First-principles data

Calculations on tin on the silicon site (SnSi) (site 3 of 6) in Si6CGe5 [#8] (1/18 substitution) with PBEsol yield an average DOS within approximately ±0.4 eV of the Fermi level of 0.102 states/eV per atom. Calculations on the Ti (001) surface [#225] (8.2 Å thick film) with PW91 yield an average DOS within approximately ±0.2 eV of the Fermi level of 1.708 states/eV per atom. Calculations on the (100) surface of Cd2Hg2ZnS5 [Imm2] (8.1 Å film) with revPBE+D3 yield a calculated E_gap of 1.4 eV. With rSCAN, we obtain for ordered Al0.25In0.75Sb0.5As0.5 [#35] (remark: doubtful: it includes the strain energy of another functional's geometry) a formation energy from the elements of -0.3 eV per atom. With PBEsol, we obtain for a (11-20) surface slab of Al2GaSb3 (thickness ≈ 9 Å, indexed as {110} in the underlying cubic cell) an ionisation energy of 4.8 eV. Calculations on a freestanding sheet of GeSSe [#10] (1 monolayer) with r2SCAN yield an ionisation energy of 6.0 eV. With PBEsol, we obtain for β-Si3N4 [P63/m] a formation energy from the elements of -1.3 eV per atom. When it is measured, the formation enthalpy is -828 kJ/mol (powder, 298.15 K, fluorine combustion calorimetry). Calculations on a neutral C vacancy (site 3 of 3) in Si5C3 [P1] (32-atom cell) with r2SCAN yield an average displacement of first-nearest-neighbor atoms away from the defect site of -0.225 Å and a maximum host-atom displacement of 1.452 Å.